## InBN2 (P3m1)
GGA-PBE results
remark: doubtful
static dielectric constant: 42.8

## Ag2GaAlO4 (P-3m1)
GGA-PBE results
static dielectric constant: 11.1

## ordered Mg0.25Zn0.5Hg0.25Se (Pmm2)
GGA-PBE results
remark: doubtful
static dielectric constant: 13.4

## Y2TaNbO8 (P2)
GGA-PBEsol results
static dielectric constant: 16.7

## ScInN2 (R-3m)
GGA-PBEsol results
static dielectric constant: 41.4

## WS2 (tungsten disulfide) (Cm)
PBE+D3(BJ) results
remark: doubtful
static dielectric constant: 11.8

## MgCa3LiB3N6 (R-3m)
r²SCAN results
static dielectric constant: 15.2

## zinc-blende AlAs (F-43m)
GGA-PBEsol results
static dielectric constant: 11.5
experiment: static permittivity 10.06 (300 K, derived from the measured refractive index)

## Sc2InAlN4 (C2/m)
GGA-PBE results
static dielectric constant: 47.4

## ordered Cs0.75Rb0.25O (C2)
GGA-PBEsol results
static dielectric constant: 7.3

## ordered AlAs0.25P0.75 (P-43m)
GGA-PBE results
static dielectric constant: 10.7

## Ba2H3NO6 (P-62m)
GGA-PBEsol results
static dielectric constant: 9.9

## ordered In0.25Ga0.25Al0.5N (Pm)
GGA-PBE results
static dielectric constant: 10.5

## Al3BP4 (P-43m)
GGA-PBEsol results
remark: doubtful
static dielectric constant: 11.4

## Al4GaInP6 (P3m1)
GGA-PBEsol results
static dielectric constant: 11.4

## Zn4SeS3 (P-43m)
GGA-PBE results
static dielectric constant: 9.8